Computed values

r2SCAN+D3(BJ) predicts that TiSSe in P-3m1, #164 has an atomic volume of 20.5 Å³/atom.
r2SCAN+D3(BJ) gives D03 Cu<sub>3</sub>Al (+1.5% uniaxial deformation along [111]) a near-Fermi-level density of states (DOS, window half-width ≈ 0.2 eV) of 0.253 states/eV per atom, a ⟨v<sub>F</sub>⟩ of 12.23 10⁵ m/s, a strain energy per atom of 2.362 meV/atom and a uniaxial tensile stress (negative in compression) of 4.308 GPa.
Experimentally, PdSeO3 (P21/m) has an optical gap of 2.71 eV (nanostructure, 2 layers, UV-vis absorption). r2SCAN0 predicts that PdSeO3 in P21/m (-0.8% biaxial strain in the (001) plane) has a computed energy gap of 3.80 eV.
WC gives KNa<sub>2</sub>P in Pmmn, #59 an atomic volume of 27.8 Å³/atom.
r2SCAN+SOC gives TaTiC in Cm a near-Fermi-level density of states (DOS, window half-width ≈ 0.2 eV) of 0.686 states/eV per atom.
PBEsol gives LaCuSnS<sub>3</sub> in P2<sub>1</sub>/m, #11 ((001) biaxial strain, ε = +2%) a lowest Γ-point phonon frequency excluding acoustic modes (imaginary reported as negative) of 46.03 cm-1, an average electronic part of the relative permittivity of 9.252 and a directionally averaged long-wavelength refractive index of 3.042.
PBEsol gives Ba2YS3 in P-3m1 a lowest Γ-point phonon frequency excluding acoustic modes (imaginary reported as negative) of 78.20 cm-1, a phonon-limited basal-plane resistivity at 300 K of 24.75 micro-ohm cm, a 300 K lattice-scattering resistivity along c of 80.41 micro-ohm cm, an EPC constant λ of 0.235 and an electron mean free path at 300 K of 9.802 nm.
r²SCAN gives MgZn<sub>3</sub>O<sub>4</sub> in P-43m, #215 (pressurized to 8 GPa) an atomic volume of 11.3 Å³/atom.